DFT results

QSGW predicts that Bi2TiTeO8 (space group P-1) has a QSGW direct band gap of 4.72 eV.
QSGW predicts that ZnBeS2 (space group Pmn2_1) has a QSGW direct band gap of 5.05 eV.
QSGW predicts that Ge2NbOF7 (space group Pc) has a QSGW direct band gap of 7.39 eV.
QSGW gives RhAsSe (space group P2_13) a QSGW direct band gap of 1.94 eV.
QSGW predicts that As4Se3S3 (space group Cm) has a QSGW direct band gap of 1.65 eV.
QSGW predicts that SrBiSbO6 (space group P312) has a QSGW direct band gap of 5.27 eV.
QSGW gives Ba2AuBi (space group Fm-3m) a QSGW direct band gap of 1.41 eV.
QSGW predicts that Na3BiO4 (space group P2/c) has a QSGW direct band gap of 4.83 eV. Experimentally, it has a band gap of 2.61 eV (monoclinic, powder).